Simulation summary

Formula, Space group, Case, Functional, Remark, Result, lab value
Co2AlSi2, P-3m1, +1% biaxial strain in the (0001) plane, PET-OMat-S (machine-learned potential), -, elastic strain energy 2.436 meV/atom; direction-averaged in-plane stress σip (positive for tension) 3.080 GPa, -
chalcopyrite CuGaSe₂, I-42d, -, PBEsol, -, C44 42.09 GPa; Poisson's ratio (Voigt–Reuss–Hill average) 0.310; isotropic aggregate VP 4.458 km/s; isotropic aggregate VS 2.340 km/s; ΘD (elastic) 280.0 K, Debye temperature = 275 K (chalcopyrite)
Hf₄ZnN₂S, P-6m2, -, r2SCAN, -, volume per atom 14.9 Å3/atom, -
Sr₂PdAg, R3m, -, PET-MAD-S 1.6 (machine-learned potential), -, bulk modulus K 32 GPa, -
CrB-type CaSi, -, -3% [100] uniaxial strain, r2SCAN, without LO-TO splitting, highest optical phonon frequency at Γ 376 1/cm, "CaSi (Cmcm): highest zone-centre phonon = 355.9 cm⁻¹ (film, micro-Raman at room temperature)"
SbAsN6, R3, +1% uniaxial strain along [11-20], PBEsol, without LO-TO splitting, highest optical phonon frequency at Γ 913 1/cm, -
InGa3Sb4, P-4m2, -, PBEsol, -, Hill-averaged shear modulus GH 25.91 GPa; Young's modulus E in the Hill approximation 66.00 GPa; C11 86.04 GPa; C12 23.29 GPa; C13 36.30 GPa; C33 73.63 GPa, -
Os₆AlSi, P4/mmm, -, PET-OMat-S (machine-learned potential), -, volume per atom 14.2 Å3/atom, -
BeZn₂STeSe, C2, -, PBEsol, without LO-TO splitting, highest optical phonon frequency at Γ 501 1/cm, -
Cu₂VTe₄, P-42m, -, rev-vdW-DF2, -, N(E) within ~0.4 eV of EF 0.676 states/eV per atom; highest zone-center phonon frequency of the computed cell 301.0 1/cm, -
BaMg₂SbBi, P3m1, -, r2SCAN, -, cell parameter a 4.836 angstrom; c-axis lattice parameter 8.249 angstrom; crystallographic density Dx 5.135 g/cm3; mean nearest-neighbour distance 3.042 angstrom, -
3C-GaP, -, -, r2SCAN, -, volume per atom 20.3 Å3/atom, volume = 20.24 Å³/atom (diffraction)
CaRhSn₃, I4mm, -, HSE06, -, theoretical band gap 0.00 eV, -
MnGa₄, Im-3m, "(001) biaxial strain, ε = -1%", r2SCAN+rVV10, -, volume per atom 16.9 Å3/atom, -
ordered AlP₀.₆As₀.₄, R3m, -, PBEsol, -, me* 0.32 m0, -
K₃ZnF₆, P-1, "(001) biaxial strain, ε = -3%", HSE06, -, elastic strain energy 3.786 meV/atom; direction-averaged in-plane stress σip (positive for tension) -1.248 GPa, -
Y₂GeSi₂, Immm, -, HSE06, -, minimum optical phonon frequency ω_min at the Γ point (imaginary modes negative) 86.87 1/cm, -
vacancy-ordered double perovskite Rb2SnCl6, Fm-3m, -1% uniaxial strain along [001], vdW-DF-cx, -, theoretical smallest valence-to-conduction band gap at the same k-point 2.474 eV, "unstrained Rb2SnCl6 (Fm-3m): optical gap = 4.42 eV (powder, diffuse reflectance)"
4H-Au, -, initial space group P63/mmc, PBEsol, -, N(E) within ~0.2 eV of EF 0.291 states/eV per atom; directionally averaged bare plasma frequency 8.659 eV; basal-plane Drude plasma energy ħω_p 8.726 eV; intraband plasma energy for polarisation parallel to the c axis 8.522 eV; directionally averaged resistivity–mean free path product 8.550 10⁻¹⁶ Ω m²; (ρλ)_ab 8.298 10⁻¹⁶ Ω m², "Au (Fm-3m): plasma energy = 9.1 eV (Drude model parameter), plasma energy = 9.01 eV (unscreened Drude value), plasma energy = 9 eV (Drude, interband term separate)"
Cs3At2IBr3Cl3, Cm, -, M11, -, theoretical band gap 7.64 eV, -
Ca₂IrSi, Amm2, -, PBEsol, -, Poisson's ratio (Voigt–Reuss–Hill average) 0.310; isotropic aggregate VP 4.066 km/s; isotropic aggregate VS 2.132 km/s; ΘD (elastic) 248.0 K, -
SrAgSi₃, I4mm, "(110) biaxial strain, ε = +1.2%", PBEsol, without LO-TO splitting, highest optical phonon frequency at Γ 346 1/cm, -
KLaO₂, R3m, -, r2SCAN, -, me* 0.54 m0, -
BaO, P63/mmc, -, HSE06+BSE, -, 589 nm refractive index with excitonic contributions included 2.053, "BaO (Fm-3m): refractive index = 1.98 (at 589.3 nm, 293 K)"
MgCuGa, P-62m, lattice fixed to that of MgCuAl, r2SCAN, -, bulk resistivity at room temperature 12.2 micro-ohm cm, -
RbIF, I4/mmm, -, PBEsol, without LO-TO splitting, highest optical phonon frequency at Γ 272 1/cm, -
LiMgPdSn, F-43m, -, r2SCAN, -, λ 0.304; electronic mean free path ℓ at 300 K 15.16 nm, -
TaPt₂Ni, I4/mmm, -, PBEsol, -, "directionally averaged resistivity–mean free path product 12.99 10⁻¹⁶ Ω m²; (ρλ)_ab 14.31 10⁻¹⁶ Ω m²; bulk resistivity × MFP, c direction 10.97 10⁻¹⁶ Ω m²; Poisson's ratio (Voigt–Reuss–Hill average) 0.306; isotropic aggregate VP 4.957 km/s; isotropic aggregate VS 2.622 km/s", -
BaNi₃Ag₂, P6/mmm, -, PBEsol, -, volume per atom 17.2 Å3/atom, -
MgAu₅, P-62m, -, PET-OMat-S (machine-learned potential), -, volume per atom 17.9 Å3/atom, -
Ge2Bi2Te5, R3m, -, HSEsol, -, theoretical smallest valence-to-conduction band gap at the same k-point 0.542 eV, -
LaCu2HgSi, I4mm, -, HISS, -, N(E) within ~0.2 eV of EF 0.369 states/eV per atom, -